[r2SCAN] Hf3NbO8 [Amm2]: volume = 10.9 Å^3/atom
[PBE+U] tetragonal Gd₂Cu₆As₅ [I4/mmm]: volume = 17.5 Å^3/atom
[r2SCAN] GeSc2SeTe3 [Imm2], at 0.5 GPa: volume = 27.7 Å^3/atom
[MACE-MPA-0 (machine-learned potential)] monoclinic ordered Hf₀.₅Zr₀.₅NbO₄ [Pm], -0.75% uniaxial strain along [001]: volume = 11.4 Å^3/atom
[EAM (force field)] tetragonal AgCu₁₁Al₄ [P-4m2], at 9 GPa: volume = 12.3 Å^3/atom
[r2SCAN+D3(BJ)] trigonal Hf₂TiSe₄Te₂ [P3m1], +0.8% biaxial strain in the (0001) plane: volume = 26.2 Å^3/atom
[SevenNet-0 (machine-learned potential)] tetragonal SnHfO₄ [I4₁md]: volume = 12.7 Å^3/atom
[PBEsol] monoclinic LiAgCO₃ [Cc]: volume = 11.1 Å^3/atom
[PBE] monoclinic In₄B₂P₅As [Pm]: volume = 21.1 Å^3/atom
[PET-OMat-S (machine-learned potential)] orthorhombic magnesium silicon nitride [Pna2₁], +1% biaxial strain in the (010) plane: volume = 11.0 Å^3/atom
[PBEsol] trigonal Au₃Sb₄Sn₂ [P-3m1]: volume = 25.5 Å^3/atom
[PBEsol] HfCrSb2 [P-3m1] (remark: not the ground state): volume = 21.7 Å^3/atom
[PET-OMat-S (machine-learned potential)] tetragonal MoW₂ [I4/mmm]: volume = 16.0 Å^3/atom
[PBEsol] hexagonal HfNb₂Mo₃N₆ [P-6m2], P-6m2 order with 33% unlike pairs: volume = 10.3 Å^3/atom
[PET-OMat-S (machine-learned potential)] NiAs-type BiRh: volume = 21.6 Å^3/atom [experiment: volume = 20.55 Å³/atom (diffraction)]
[PBE] trigonal Ga₂AlP₃ [P3m1], -2.4% uniaxial strain along [1-100]: volume = 20.9 Å^3/atom
[PBE+U] Cu2GaAlO4 [C2/m]: volume = 10.9 Å^3/atom
[PBEsol] cubic perovskite caesium cadmium fluoride [Pm-3m], +1% uniaxial strain along [110]: volume = 17.9 Å^3/atom
[PBE] tetragonal WPt [P4/mmm], -4.5% uniaxial strain along [110]: volume = 15.4 Å^3/atom
[PET-MAD-S 1.6 (machine-learned potential)] rhombohedral B₂CS [R3m]: volume = 9.1 Å^3/atom
[r2SCAN] orthorhombic Sr₂SnTiO₆ [Pmm2]: volume = 12.7 Å^3/atom
[PET-OMat-S (machine-learned potential)] monoclinic ordered Sn₀.₅Si₀.₅ [P2₁]: volume = 24.3 Å^3/atom
[PBEsol] tetragonal LiAlO₂ (lithium metaaluminate) [P4₁2₁2], +0.8% biaxial strain in the (001) plane: volume = 10.6 Å^3/atom [experiment: unstrained LiAlO2 (P41212): volume = 10.43 Å³/atom (345 K, diffraction)]
[PBE] beta-Sn3N4 [P63/m], +0.75% uniaxial strain along [0001]: volume = 17.2 Å^3/atom